Calculated properties

Calculations on ordered Hf₀.₅Zr₀.₅GeO₄ in #82 with SevenNet-l3i5 (machine-learned potential) yield a bulk modulus of 212 GPa.
Calculations on a two-dimensional (2D) nanosheet of ordered GaTe₀.₅Se₀.₅ in #164 (3-layer) with DFT-LDA (remark: doubtful) yield an electron affinity of 4.45 eV.
Calculations on the (010) face of Ga₃AlN₃P in #8 (6.7 Å thick layer) with HSE yield an ionization potential of 5.94 eV.
With PBE+D4, we obtain for the (11-20) surface of HgCd2S2Se in P3m1 (6.3 Å film) a calculated smallest direct gap of 1.366 eV.
With GGA-PBE, we obtain for a two-dimensional (2D) nanosheet of 2H-TaS₂ (1 monolayer) a work function of 6.00 eV. Measurements on TaS2 (P63/mmc) find a work function of 5.6 eV.
With PBE+D3(BJ), we obtain for SnTaVS₆ in #149 a formation energy of -0.79 eV per atom.
Calculations on the (001) face of B1 AlN (4.0 Å thick layer) with rVV10 yield a surface energy of 1.50 J/m².
With r²SCAN, we obtain for Re₇B₃ in #186 a density of states within about 0.4 eV of the Fermi level of 0.481 states/eV per atom.
Calculations on the (110) face of Cu (8.9 Å thick layer) with GGA-PBEsol yield a work function of 4.46 eV. When it is measured, the work function is 4.48 eV (single crystal, (110) face, photoelectric yield).
Calculations on a sheet of Bi2SSe2 in R-3m (2 layers) with DFT-LDA yield an electron affinity of 5.42 eV.
Calculations on a neutral Ti vacancy (site 1 of 3) in ZrTi5N6 in P-3m1 (48-atom cell, from the pure elements) with GGA-PBEsol yield a formation energy of 4.14 eV.
With GGA-PBE, we obtain for a Ge substitutional on P in GaP (12.5% Ge substitution) a lattice constant a of 5.540 Å, a mean distance from the doped site to its 4 nearest neighbours of 2.428 Å and a change in volume per atom of 1.862 %.
Calculations on a Sb substitutional on Si (site 11 of 13) in Si₁₃C₃ in #6 (7.69% Sb substitution) with r²SCAN yield a density of states within about 0.4 eV of the Fermi level of 0.164 states/eV per atom.
Calculations on a two-dimensional (2D) nanosheet of SbVC₂ in #160 (3-layer) with HSE (remark: doubtful) yield an ionization potential of 5.93 eV.
Calculations on a film, in (010) orientation, of TaWSi₄ (~8 Å slab cut parallel to {001} of the tetragonal parent structure, with Al occupying the outermost Si sites) with GGA-PBE yield a work function of 3.23 eV.
Calculations on an As substitutional on S in antifluorite K₂S (1-in-8 replacement) with GGA-PBE yield a substitution energy of 2.97 eV.
With GGA-PBEsol, we obtain for W on a lattice site in hexagonal close-packed Li (1-in-48 replacement) a density of states within about 0.4 eV of the Fermi level of 0.514 states/eV per atom.
With DFT-LDA, we obtain for a neutral N interstitial defect in TiTaAl₆ in #65 (supercell of 32 atoms) a largest shift of a host atom of 0.103 Å.
With DFT-LDA, we obtain for the (001) face of Ti₃CN₂ in #139 (12.7 Å thick layer) (remark: doubtful: it includes the strain energy of another functional's geometry) a surface energy of 1.58 J/m².
With vdW-DF-C09, we obtain for a neutral In-on-Pt antisite (12-fold site) in Pt5InPb in P4/mmm (28-atom cell, from the pure elements) (remark: doubtful: it includes the strain energy of another functional's geometry) a formation energy of -0.35 eV.
Calculations on the (112̄0) face of CSi₃ in #156 (10.1 Å thick layer) with r2SCAN+rVV10 yield a work function of 4.69 eV.
Calculations on the (112̄0) face of GaAlO₃ in #161 (9.8 Å thick layer) with GGA-PBEsol yield a surface energy of 1.80 J/m².
Calculations on the (100) face of Fe₄Co in #12 (3.5 Å thick layer) with r²SCAN (remark: doubtful) yield a calculated band gap of 0.00 eV.
With LAK, we obtain for a neutral Ge-on-Te antisite in α-GeTe ((0001) biaxial strain ε = +1%, 32-atom cell, Te-rich limit) (remark: doubtful: it includes the strain energy of another functional's geometry) a formation energy of 0.90 eV.
With GGA-PBE, we obtain for the (101̄0) face of TiCrAlC in #164 (12.8 Å thick layer) (remark: doubtful) a work function of 3.73 eV.
Calculations on the (112̄0) face of Ag₂PdSn in #156 (9.2 Å thick layer) with GGA-PBEsol yield a work function of 4.37 eV.
Calculations on ordered Hf₀.₅Ti₀.₅VSi₄ in #8 with PET-OMat-S (machine-learned potential) yield a formation energy of -0.41 eV per atom.
With CHGNet 0.3.0 (machine-learned potential), we obtain for the (110) face of ordered Sc₀.₅In₀.₅N in #123 (4.6 Å thick layer) a surface energy of 0.35 J/m².
Calculations on a neutral Pb-on-Sb antisite in PbSb2O3S3 in Cm (27-atom cell, from the pure elements) with MACE-MPA-0 (machine-learned potential) yield a formation energy of 1.56 eV.
With GGA-PBE, we obtain for the (110) face of OsRuAl₄ in #12 (11.8 Å thick layer) (remark: doubtful: it includes the strain energy of another functional's geometry) a surface energy of 2.29 J/m².
Calculations on the (001) surface of Hf2Cd in I4/mmm (20.6 Å film) with r2SCAN+rVV10 yield a calculated band gap of 0.00 eV.
Calculations on the (100) face of TaMo₂ in #69 (7.9 Å thick layer) with r2SCAN+SOC (remark: doubtful: it includes the strain energy of another functional's geometry) yield a surface energy of 3.56 J/m².